Computed values

Within HSE06@PBE, NaBiS2 in I41/amd is found to have a calculated minimum direct energy gap of 1.283 eV. Measurements on NaBiS2 (alloy, Fm-3m) find a band gap of 1.4 eV (nanostructure, optical absorption).
Within GGA-PBEsol, VSn2O6 in P42/mnm (remark: not the ground state) is found to have a strong-absorption onset (α = 10 μm⁻¹) of 2.489 eV, a 589 nm reflectivity of 24.36 %, a n(589 nm) of 2.940, a k at 589 nm of 0.151, a n(193 nm) of 1.964 and a k at 193 nm of 1.175.
Within GGA-PBEsol, Pd₄InCo in Pm is found to have a density of 11.21 g/cm^3, a mean nearest-neighbor separation of 2.645 Å, a lattice parameter a of 4.661 Å, a b-axis lattice constant of 2.851 Å, a lattice parameter c of 6.686 Å and a conventional-cell β of 91.08 degrees.
Hf₃YN₄ in P6₃/mmc was studied in GGA-PBEsol (remark: without LO-TO splitting), where its top zone-centre optical mode equals 548 cm-1.